Simulation summary

Sr4Ti4O11 (Amm2, no. 38) by MACE-MPA-0 (machine-learned potential) → lowest q = 0 optical phonon frequency ν_opt (minus sign if imaginary) 17.56 cm^-1
InGa2AlSb4 (P-42m) by SOGGA11 → volume 31 Å3/atom
Na2LiCoH6 (P-3m1, no. 164) by GGA-PBEsol (remark: doubtful) → unit-cell edge length c 4.737 Å
Zr3Fe2Au (P4/mmm, no. 123) by EAM (force field) → volume 18 Å3/atom
SrMg3PbN4 (Cm, no. 8), -1.5% uniaxial strain parallel to [001] by GGA-PBEsol → electron effective mass m* 0.10 mₑ
C12H14MnN4O14 (P-1, no. 2), at p = 1.5 GPa by r²SCAN+rVV10 → d_max from Mn to its first coordination shell 2.176 Å, change in cell volume -5.981 %
TiCo4Ni (F-43m, no. 216) by MACE-MPA-0 (machine-learned potential) → polycrystalline longitudinal elastic wave velocity vl 6.343 km/s, polycrystalline transverse sound velocity 3.219 km/s, elastic Debye temperature θD 469.3 K
C8H10N2 (P2_1/c, no. 14), at p = 8 GPa by r²SCAN → calculated bandgap energy 5.6 eV
ordered Ba0.25Sr0.75HfO3 (Amm2, no. 38) by LAK (remark: doubtful) → mh* (harmonic average over directions) 1.973 mₑ
Zr2S (P6_3/mmc, no. 194), at p = 7.5 GPa by GFN1-xTB (tight binding) → density of states N(E) averaged over approximately EF ± 0.2 eV 3.174 states/eV per atom
orthorhombic AgCNS, +1% uniaxial strain parallel to [001] by GGA-PBEsol → volume 20 Å3/atom; vs lab value: unstrained AgCNS (Pnnm): volume 20.16 Å³/atom (diffraction)
Mg6SnSSe6 (R3m) by r²SCAN → formation energy per atom -1.3 eV per atom
CCl3F (Pnma, no. 62) by rVV10 (remark: doubtful) → electron effective mass m* 3.85 mₑ
ZrAuSn (P6_3/mmc, no. 194) by r²SCAN → density 10.97 g/cm^3, average nearest-neighbor distance 2.862 Å, cell parameter a 4.703 Å, unit-cell edge length c 6.430 Å, shortest Au nearest-neighbor distance 2.716 Å
Bi2Si3O9 (P6_3/m, no. 176) by rev-vdW-DF2 → calculated direct band gap 3.478 eV
Ta4MnRu (Pmmn, no. 59) by PET-OMat-S (machine-learned potential) → formation energy per atom -0.2 eV per atom
AlSbSe4 (P2/m) by optB88-vdW (remark: doubtful: it includes the strain energy of another functional's geometry) → formation energy per atom -0.4 eV per atom
ordered Mg0.75Zn0.25S (P-43m, no. 215) by HSE → calculated bandgap energy 4.1 eV
CdGaSbSe (R3m, no. 160) by GGA-PBEsol (remark: doubtful: the gap is so narrow that the bands may be inverted) → electron effective mass m* 0.02 mₑ
SmPtGe (Cmcm) by PET-OMat-S (machine-learned potential) → elastic Debye temperature θD 224.6 K
iron(II) bromide (C2/m, no. 12), in the MnBr2 lattice by rVV10 → density of states N(E) averaged over approximately EF ± 0.4 eV 0.876 states/eV per atom, Voigt–Reuss–Hill shear modulus 9.58 GPa, Young's modulus E in the Hill approximation 24.33 GPa, largest single-site spin moment (m_max) 3.496 μB, Hill-averaged Poisson ratio 0.269; vs lab value: unstrained FeBr2 (P-3m1): ordered moment 4.2 μB (for Fe, 4.2 K)
TiCr2Pd9 (P4/mmm, no. 123) by PBEsol+DMFT → calculated bandgap energy 0.0 eV
TaVPd4Ni2 (C222, no. 21) by r²SCAN → volume 14 Å3/atom
La2Ni4AuSi3 (P-4m2, no. 115) by HSE → density of states N(E) averaged over approximately EF ± 0.2 eV 0.476 states/eV per atom